First-principles data

* aluminum niobate in I4₁md, tetragonal, neutral O vacancy (V_O): DFT-HSE06 M_tot(with vacancy) − M_tot(pristine) 2 μB
* Co₂FeLu in R3̄m, rhombohedral: DFT-r2SCAN bulk modulus B 140 GPa
* Ge₃Si₁₃(100) surface in P1, triclinic: DFT-r2SCAN (remark: may be polar) surface energy per unit area 1.6 J/m²
* spinel CdLu₂S₄: DFT-HSE06 calculated E_gap 2.1 eV; vs experiment: band gap 2.5 eV (powder, 300 K, optical)
* W₁₅Sc₁₆AgN₄₈ in P1, triclinic: DFT-r2SCAN heat of formation -1.0 eV/atom
* Al₂Pt₂La in P4/nmm, tetragonal: DFT-PBEsol crystallographic density D_x 10.14 g cm⁻³, E_hull (compound itself excluded from the hull) 6 meV per atom, total density of states (TDOS) at E_F 0.82 per eV per atom
* Rb₃NaNb₄P₈O₃₂ in P1, triclinic, nonmagnetic calculation: DFT-HSE06 calculated E_gap 4.4 eV
* otavite (CdCO3) in R-3c: DFT-HSE06 calculated E_gap 4.7 eV
* SnMnI₄ in C2/m, monoclinic: r2SCAN+U G 6 GPa, elastic modulus (E) 15 GPa
* RhPt2Bi4 in C2/m: DFT-r2SCAN G 35 GPa, elastic modulus (E) 92 GPa
* GaNi₄Fe₃ in P4/mmm, tetragonal: DFT-r2SCAN bulk modulus B 189 GPa
* RuMn₃Ta₂(101̄2) surface in P6₃/mmc, hexagonal: DFT-r2SCAN surface energy per unit area 2.7 J/m²
* Cu3AsTe4 in P-43m: DFT-r2SCAN magnetization M 0.0 μ_B/atom
* ZrHfSb in Pnma, orthorhombic: DFT-r2SCAN volume 22 Å³/atom
* NiZnGeO₄ in Pnma, orthorhombic: DFT-HSE06 largest atomic magnetic moment 1.72 μB, μ_0M_s 0.00 T, energy of the lowest non-ferromagnetic order relative to the ferromagnetic state -13 meV per magnetic atom
* Ni₄Ti₃Mg(0001) surface in R3̄m, rhombohedral: PET-MAD, on structures that it relaxed and DFT didn't (remark: on the Ni side of (0001), with the saddle 2.41 eV below the gas) dissociative adsorption barrier of gas-phase N₂ (MLIP, on MLIP-relaxed structures) 0.00 eV
* ilmenite-type magnesium metagermanate: optB86b-vdW crystallographic density D_x 4.87 g cm⁻³, E_hull (compound itself excluded from the hull) -9 meV per atom; vs experiment: density 4.97 g/cm³ (ilmenite)
* epsilon-indium monoselenide: r2SCAN+rVV10 energy of exfoliation 15.4 meV/Å^2, exfoliation energy per unit area without the van der Waals term 3.17 meV/Å^2
* In₂CuAgTe₂Se₂ in C2, monoclinic: r2SCAN+rVV10 volume 29 Å³/atom
* Sc₇PI₁₂ in R3̄, rhombohedral: DFT-HSE06 calculated minimum vertical gap between the valence and conduction bands 0.34 eV, bandgap calculated with spin–orbit coupling (SOC) 0.34 eV
* Au₂Pt₃ in R3̄m, rhombohedral: DFT-r2SCAN heat of formation 0.0 eV/atom
* GaMg₂SbN₄ in Pmn2₁, orthorhombic: a calculation of effective masses (r2SCAN on HSE06's structure, without spin-orbit coupling) splitting between the spin-up and spin-down valence band maxima 0.00 eV
* Cu2GaTe3 in Imm2: DFT-r2SCAN bulk modulus B 57 GPa
* Al₃Fe₄Mn in P4/mmm, tetragonal: DFT-r2SCAN (remark: the magnetic order is undecided) magnetization M 0.5 μ_B/atom